DFT results

* TaTiB4 (space group P6/mmm): DFT (r2SCAN) modulus of rigidity (G) 252 GPa, Young's modulus 584 GPa, ν 0.16, D_calc 8.56 g/cm³, incompressibility K 285 GPa, universal anisotropy index (5G_V/G_R + K_V/K_R − 6) 0.16
* MgGeN2 (space group Cm): DFT (r2SCAN) modulus of rigidity (G) 86.6 GPa, Young's modulus 220 GPa, ν 0.27, D_calc 4.40 g/cm³, incompressibility K 159 GPa, universal anisotropy index (5G_V/G_R + K_V/K_R − 6) 1.5 [experiment: MgGeN2 (Pna21): density = 4.41 g/cm³ (X-ray density, X-ray powder diffraction)]
* AgCa2BaF8 (space group P-1): DFT (r2SCAN) modulus of rigidity (G) 25.7 GPa, Young's modulus 67.4 GPa, ν 0.31, D_calc 4.34 g/cm³, incompressibility K 58.4 GPa, universal anisotropy index (5G_V/G_R + K_V/K_R − 6) 0.59
* PdLa2N2 (space group I4/mmm): DFT (r2SCAN) modulus of rigidity (G) 52.4 GPa, Young's modulus 137 GPa, ν 0.30, D_calc 7.65 g/cm³, incompressibility K 116 GPa, universal anisotropy index (5G_V/G_R + K_V/K_R − 6) 0.66
* Ba4Cu3ScO9 (space group Pm-3n): DFT (r2SCAN) modulus of rigidity (G) 62.9 GPa, Young's modulus 161 GPa, ν 0.28, D_calc 6.17 g/cm³, incompressibility K 124 GPa, universal anisotropy index (5G_V/G_R + K_V/K_R − 6) 0.02
* Y4Ir3Ag (space group P4/mmm): DFT (r2SCAN) modulus of rigidity (G) 33.3 GPa, Young's modulus 91.5 GPa, ν 0.37, D_calc 10.4 g/cm³, incompressibility K 119 GPa, universal anisotropy index (5G_V/G_R + K_V/K_R − 6) 0.92
* MoInF6 (space group Fm-3m): r2SCAN+U modulus of rigidity (G) 36.6 GPa, Young's modulus 97.8 GPa, ν 0.34, D_calc 3.84 g/cm³, incompressibility K 99.9 GPa, universal anisotropy index (5G_V/G_R + K_V/K_R − 6) 9.4
* Al2MgO4 (space group P3m1): DFT (r2SCAN) modulus of rigidity (G) 111 GPa, Young's modulus 281 GPa, ν 0.26, D_calc 3.59 g/cm³, incompressibility K 199 GPa, universal anisotropy index (5G_V/G_R + K_V/K_R − 6) 0.85 [experiment: Al2MgO4 (Fd-3m): Poisson's ratio = 0.27 (294 K, impulse excitation of vibration); Al2MgO4 (spinel, Fd-3m): shear modulus = 108.3 GPa (298 K), Young's modulus = 238 GPa (ceramic, 298 K), density = 3.59 g/cm³ (specific gravity), bulk modulus = 202 GPa]
* SnRu2Y2 (space group C2/c): DFT (r2SCAN) modulus of rigidity (G) 40.4 GPa, Young's modulus 108 GPa, ν 0.33, D_calc 7.68 g/cm³, incompressibility K 106 GPa, universal anisotropy index (5G_V/G_R + K_V/K_R − 6) 0.39
* Cu2PdMn (space group P4/mmm): DFT (r2SCAN) modulus of rigidity (G) 65.4 GPa, Young's modulus 171 GPa, ν 0.31, D_calc 9.06 g/cm³, incompressibility K 150 GPa, universal anisotropy index (5G_V/G_R + K_V/K_R − 6) 0.91
* C21H30AuF6Sb (space group R3): r2SCAN+rVV10 modulus of rigidity (G) 3.6 GPa, Young's modulus 10.1 GPa, ν 0.38, D_calc 2.35 g/cm³, incompressibility K 14.2 GPa, universal anisotropy index (5G_V/G_R + K_V/K_R − 6) 4.5
* CoN4H10S2O8 (space group P-1): r2SCAN+U+rVV10 modulus of rigidity (G) 22.0 GPa, Young's modulus 57.3 GPa, ν 0.30, D_calc 2.51 g/cm³, incompressibility K 45.3 GPa, universal anisotropy index (5G_V/G_R + K_V/K_R − 6) 2.0